GeMoO2 (space group R-3m, #166) by r²SCAN → enthalpy of formation -1.32 eV atom⁻¹
Ti6ZnSn (space group P4/mmm), 2 + 2 superlattice by r²SCAN → ρ 5.762 g/cm3, nearest-neighbor distance averaged over all atoms 2.845 angstrom, cell parameter a 4.062 angstrom, cell length c 16.46 angstrom, mean Sn–neighbor distance (12 nearest neighbors) 2.925 angstrom, mean Zn–neighbor distance (12 nearest neighbors) 2.846 angstrom
Ag2AsS4Sn (space group P1, #1) by PET-OMAD-S (machine-learned potential) → Debye temperature (elastic) 233.3 K
VPt (space group P4/mmm) by r²SCAN → mean atomic volume 14.0 Å^3/atom [measured: volume 14.08 Å³/atom (diffraction)]
NbSSe (space group P3m1, #156), 3 + 3 superlattice by HSE12 → electronic DOS in a window of about ±0.4 eV centered on the Fermi energy 0.576 states/eV per atom
Ba2SrMgSe2S2 (space group Pm), 3 + 3 superlattice by BEEF-vdW → calculated bandgap 1.98 eV
FeCo4Pd3 (space group I4/mmm) by EAM (force field) → elastic stiffness coefficient c44 92.05 GPa, highest Γ-point phonon frequency of the simulation cell 265.2 cm^-1, Poisson's ratio (Hill) 0.355, longitudinal sound velocity vl (polycrystalline) 5.073 km/s, shear sound speed (polycrystalline) 2.403 km/s, Debye temperature (elastic) 344.4 K
ZrTiSi2 (space group Pmmm) by GGA-PBEsol → electronic DOS in a window of about ±0.4 eV centered on the Fermi energy 0.566 states/eV per atom
CN2Ti6 (space group P-31m, #162) by PBEsol+DMFT → calculated bandgap 0.00 eV
Ba2Bi2CuPt (space group P-6m2, #187) by PET-MAD-S 1.6 (machine-learned potential) → bulk modulus 49 GPa
NaSbSr (space group F-43m, #216) by WC → effective mass of electrons 0.17 m0
CaNRhSi (space group P4/nmm, #129) by GGA-PBEsol → electronic DOS in a window of about ±0.4 eV centered on the Fermi energy 0.181 states/eV per atom
InNb2Ta (space group P2/m, #10), 1 + 1 superlattice by r²SCAN → electronic DOS in a window of about ±0.4 eV centered on the Fermi energy 0.659 states/eV per atom
At2Mg (space group I-42d, #122) by PET-MAD-S 1.6 (machine-learned potential) (remark: doubtful: it relaxed to a cell whose proportions differ from the given one's by over 8%) → mean atomic volume 43.9 Å^3/atom
Mo2V (space group P-3m1, #164) by DFT-LDA → electronic DOS in a window of about ±0.4 eV centered on the Fermi energy 0.628 states/eV per atom
AlCu2GaO4 (space group P-3m1, #164), 1 + 1 superlattice by GGA-PBEsol → Debye temperature (elastic) 539.6 K